Calculated properties

With PET-OMat-S (machine-learned potential), we obtain for Zr2NbIr2 (Immm) (on the lattice of Zr2NbCo2) (remark: without LO-TO splitting) a top optical phonon of 331 cm-1. Calculations on cubic ZrIn6 (Fm-3m, No. 225) with hybrid DFT (HSE06) (remark: without LO-TO splitting) yield a top optical phonon of 181 cm-1. With DFT-PBEsol, we obtain for monoclinic GeBiF5 (C2/c, No. 15) (remark: without LO-TO splitting) a top optical phonon of 493 cm-1. With r²SCAN+D3(BJ), we obtain for monoclinic BF2 (P2_1/c, No. 14) (at 2 GPa) (remark: without LO-TO splitting) a top optical phonon of 1430 cm-1. With DFT-PBEsol, we obtain for BaLaAgS3 (Cmcm) (+3% uniaxial strain along [001]) (remark: without LO-TO splitting) a top optical phonon of 265 cm-1. With DFT (r2SCAN), we obtain for orthorhombic ordered Ge0.5Si2.5C (Amm2, No. 38) (at 1.5 GPa) (remark: without LO-TO splitting) a top optical phonon of 641 cm-1. Calculations on AgCu8 (I4/mmm) with PET-OMAD-S (machine-learned potential) (remark: without LO-TO splitting) yield a top optical phonon of 250 cm-1. Calculations on monoclinic InMoO4F (C2/m, No. 12) (uniaxial strain ε = +3% along [001]) with DFT-PBEsol (remark: without LO-TO splitting) yield a top optical phonon of 975 cm-1. Calculations on NbTaAl (Imma) with hybrid DFT (HSE06) (remark: without LO-TO splitting) yield a top optical phonon of 511 cm-1. With DFT (r2SCAN), we obtain for tetragonal W5Mo4 (I4/mmm, No. 139) (at 5 GPa) (remark: without LO-TO splitting) a top optical phonon of 264 cm-1. Calculations on trigonal ordered GeS1.5Te0.5 (P3m1, No. 156) with r²SCAN+rVV10 (remark: without LO-TO splitting) yield a top optical phonon of 394 cm-1. Calculations on tetragonal iron trigallide (P4_2/mnm, No. 136) with DFT (r2SCAN) (remark: without LO-TO splitting) yield a top optical phonon of 346 cm-1. In the lab, it shows a highest zone-centre phonon of 331.8 cm⁻¹ (tetragonal, single crystal, 100 K, polarised micro-Raman).